DFT results

HfSnS4 [P3m1], +1.5% biaxial strain in the (0001) plane / evGW0@r2SCAN / calculated E$_g$^dir 2.965 eV
rhombohedral CS$_2$ (carbon disulfide) [R$\bar{3}$c, #167], at 2 GPa / B3PW91 / calculated E$_g$^dir 3.848 eV
tetragonal NaH$_2$N [P$\bar{4}$2$_1$m, #113] / HSEsol / calculated E$_g$^dir 4.043 eV
orthorhombic ZrAg$_2$SeTe$_2$ [Cmc2$_1$, #36] / HSE06 hybrid DFT / calculated E$_g$^dir 0.676 eV
Mg2Hg3STe4 [R3m] / r2SCANh / calculated E$_g$^dir 0.388 eV
trigonal Ga$_2$InP$_3$ [P3m1, #156], biaxially strained by -0.8% in the (0001) plane / DD-PBE0 / calculated E$_g$^dir 1.554 eV
CsPS2 [R-3m] / DD-RSH-CAM / calculated E$_g$^dir 2.099 eV
Cs2NaRhI4Br2 [C2/m] / DD-r2SCANH / calculated E$_g$^dir 3.481 eV
monoclinic NbLi$_5$O$_5$ [C2/m, #12] / CAM-B3LYP / calculated E$_g$^dir 8.060 eV
tetragonal ZrK$_2$Br$_5$I [I4mm, #107] / AM05 / calculated E$_g$^dir 2.415 eV
hexagonal LaTeF [P$\bar{6}$m2, #187] / HSE06 hybrid DFT / calculated E$_g$^dir 1.406 eV
tetragonal Al$_2$GaN$_3$ [P4/nmm, #129], biaxially strained by +2.4% in the (110) plane / DFT (PBEsol) / calculated E$_g$^dir 2.163 eV [experimental value: Al2GaN3 (alloy, P63mc): band gap 4.87 eV (film, optical transmittance and reflectance)]